Simulation summary

AcBi3S6 in P21/m | HSE | calculated smallest direct gap: 2.02 eV | calculated Eg (with SOC): 1.39 eV
orthorhombic intermetallic DyMnAl in Imma, orthorhombic | r²SCAN | G: 52 GPa | Young's modulus of elasticity: 125 GPa
monoclinic sodium tin selenide (Na₂SnSe₃) in P2₁/c, monoclinic, (100)-oriented surface | r²SCAN | surface energy: 0.17 J m-2
cubic iron nickel silicide (Fe₃NiSi) in P2₁3, cubic | r²SCAN | bulk modulus B0: 186 GPa
SrCa5O6 in C2/m | r²SCAN | net spin moment: 0.00 μ_B/atom
Mg2SeS in R-3m, (10-14) surface | r²SCAN | ionization potential: 5.32 eV
orthorhombic ZnGeO₃ in Pnma, orthorhombic, (102)-oriented surface | r²SCAN | surface energy: 1.22 J m-2
orthorhombic intermetallic Ti₁₁Co₄Ga₉ in Cmmm, orthorhombic | r²SCAN | atomic volume: 14.7 Å3/atom
orthorhombic Ag₂BaSiTe₄ in I222, orthorhombic, (010)-oriented surface | r²SCAN (remark: on (010), C next to Ag and Ba, H to Ag and Te) | r²SCAN barrier height ΔE‡ for dissociating adsorbed CH₄: 2.69 eV | r2SCAN activation energy for CH₄ dissociation from the gas phase: 2.537 eV | r2SCAN energy of CH₄ fragments coadsorbed on neighboring sites: 2.46 eV | energy of the CH₄ dissociation transition state with the r2SCAN functional: 2.54 eV
monoclinic Sb₃TeS₆ in P2₁/m, monoclinic, (102̄)-oriented surface | r2SCAN+rVV10 (remark: perhaps lowered by a distortion) | surface energy: 0.21 J m-2
orthorhombic titanium palladium germanide (TiPdGe) in Pnma, orthorhombic, (101)-oriented surface | r²SCAN | surface energy: 1.90 J m-2
tetragonal intermetallic LaCuIn₅ in P4/mmm, tetragonal | r²SCAN | crystal density: 7.52 g/cm3 | energy relative to competing phases: 25 meV per atom | cohesion energy: 3.18 eV/atom | D(EF): 0.43 per eV per atom
trigonal MgLa₈SrSi₆O₂₆ in P3, trigonal, (0001)-oriented surface | r²SCAN | surface energy: 0.89 J m-2
Mo7ReS16 in Amm2 | r2SCAN+rVV10 | site magnetic moment (max.): 0.29 Bohr magnetons | magnetic polarization J: 0.00 T | magnetic energy difference ΔE = E_other − EFM (lowest-energy other order): -19 meV per magnetic atom
Sr5La5CuNi4O20 in P1, interstitial F | r²SCAN | Eb of one added F atom: 2.35 eV | ΔV_rel(F_i): 7.0 Å3 | difference in total cell magnetic moment (with minus without one interstitial F atom): -1 Bohr magnetons
rhombohedral strontium niobium oxide (Sr₃Nb₂O₈) in R3̄m, rhombohedral | r2SCAN, harmonic | lowest optical phonon frequency ω_opt(Γ) in r2SCAN (< 0 if imaginary): -103 cm⁻¹ | max. phonon frequency at q = 0 (r2SCAN, without NAC): 880 cm⁻¹ | minimum r2SCAN phonon frequency at cell-doubling zone-boundary points (negative if imaginary): -104 cm⁻¹ | frequency of the leading phonon instability in r²SCAN (negative, 0 if no mode is unstable): -104 cm⁻¹ | ω_max (r2SCAN): 910 cm⁻¹
antiperovskite ZnMn₃N in Pm3̄m, cubic | r2SCAN+rVV10 | atomic volume: 12.2 Å3/atom [experiment: volume = 11.88 Å³/atom (diffraction)]
rhombohedral zirconium nitride (Zr₃N₂) in R3̄c, rhombohedral, (011̄2)-oriented surface | GGA-PBEsol | work function φ: 3.00 eV
orthorhombic gadolinium gallium oxide (GdGaO₃) in Pnma, orthorhombic, interstitial B atom | r²SCAN (remark: with the framework broken) | Eb of one added B atom: -4.84 eV
anti-Ruddlesden-Popper Sr₄Sb₂O | r2SCAN+rVV10 | calculated smallest direct gap: 1.43 eV
trigonal scandium titanium nitride (Sc₂TiN₃) in P3̄m1, trigonal | r2SCAN+rVV10 | atomic volume: 10.6 Å3/atom
hexagonal lanthanum magnesium zinc phosphide (LaMg₂ZnP₃) in P6₃/mmc, hexagonal | r²SCAN | atomic volume: 22.7 Å3/atom
orthorhombic barium lead telluride (Ba₃PbTe₄) in Pmmm, orthorhombic | r2SCAN+rVV10 | crystal density: 5.72 g/cm3 | cohesion energy: 4.15 eV/atom
SbTeSe4 in P2/m | r2SCAN+rVV10 | specific surface energy of the easiest face in its most favourable termination: 0.18 J m-2 | Φ (lowest-energy face, lowest-energy termination): 5.39 eV